FeS6F2 (P-1), spins ferromagnetic by r2SCAN+rVV10 (remark: doubtful) → direction-averaged hole mass m_h (harmonic mean) 2.758 mₑ
YGa3 (Pm-3m) by r²SCAN (remark: doubtful) → density of states within about 0.2 eV of the Fermi energy 0.413 states/eV per atom, average electron speed at the Fermi level 6.973 10⁵ m/s
Hf₄AlC₂Se (P6̄m2, hexagonal), biaxially strained by +1.5% in the (0001) plane by r²SCAN → lattice constant a 3.395 Å, c 13.23 Å, density 10.62 g/cm3, mean NN distance 2.440 Å, minimum distance from Se to its nearest neighbors 2.752 Å, longest center-to-vertex distance in the Se coordination polyhedron 2.752 Å
ZrGeO4 (P4/nbm) by PET-OMAD-S (machine-learned potential) → atomic volume 10.3 Å3/atom; vs experimental value: ZrGeO4 (I41/a): volume 10.41 Å³/atom (diffraction)
Cd3Zn2Se3Te2 (Cm), -2.25% uniaxial strain along [100] by HSE06 → calculated VBM–CBM gap 1.38 eV
MnS (manganese sulfide) (P6₃mc, hexagonal) by r²SCAN (remark: not the ground state) → highest spin magnetic moment among all atomic sites 4.476 μB; vs experimental value: ordered moment 5 μB (wurtzite, for Mn)
Sm-type lithium by HSE06 → atomic volume 20.5 Å3/atom; vs experimental value: volume 21.06 Å³/atom (20 K, diffraction)
L10 RhMn by PBEsol → density 10.41 g/cm3, mean NN distance 2.588 Å, lattice constant a 2.662 Å, c 3.552 Å, average of the 12 shortest interatomic distances from the Rh site 2.613 Å; vs experimental value: a = 2.779, c = 3.56 Å (diffraction)
HgF (mercurous fluoride) (I4/mmm, tetragonal), at p = 0.5 GPa by vdW-DF-cx → frequency of the lowest Γ-point optical mode (negative values denote imaginary frequencies) 37.39 cm-1
Heusler-type trimanganese silicide, biaxially strained by +1% in the (001) plane by PBEsol (remark: doubtful) → atomic volume 10.9 Å3/atom; vs experimental value: unstrained Mn3Si (Fm-3m): volume 11.67 Å³/atom (diffraction)
tetragonal zircon bismuth vanadate, uniaxially strained by +1.5% along [001] by LDA → calculated E_g^dir 2.292 eV
Fe7Co3PdNi3 (P4mm) by PBEsol → frequency of the lowest Γ-point optical mode (negative values denote imaginary frequencies) 50.32 cm-1
BiTlSeTe (P6̄m2, hexagonal) by HSE06 → calculated E_g^dir 1.030 eV, Voigt–Reuss–Hill shear modulus 17.57 GPa, Young's modulus (Voigt–Reuss–Hill average) 45.13 GPa, second-order elastic constant C11 58.79 GPa, second-order elastic constant C12 25.18 GPa, second-order elastic constant C13 23.54 GPa
La₄NbAs₂Te (P2/m, monoclinic) by HSE06 (remark: doubtful: the run may have ended in a false, metastable or unconverged electronic or spin state) → density of states within about 0.2 eV of the Fermi energy 0.507 states/eV per atom, Voigt–Reuss–Hill shear modulus 25.19 GPa, Young's modulus (Voigt–Reuss–Hill average) 65.91 GPa
CsPtF₆ (R3̄m, rhombohedral), uniaxially strained by -2% along [11̄00] by PBEsol (remark: doubtful: this method may have relaxed the cell to another structure than the given one) → density of states within about 0.2 eV of the Fermi energy 1.633 states/eV per atom, energy relative to the unstrained structure 0.899 meV/atom, axial stress under uniaxial loading (tensile positive) -0.551 GPa
NbVO₅ (Cc, monoclinic) by PBEsol → direction-averaged hole mass m_h (harmonic mean) 2.684 mₑ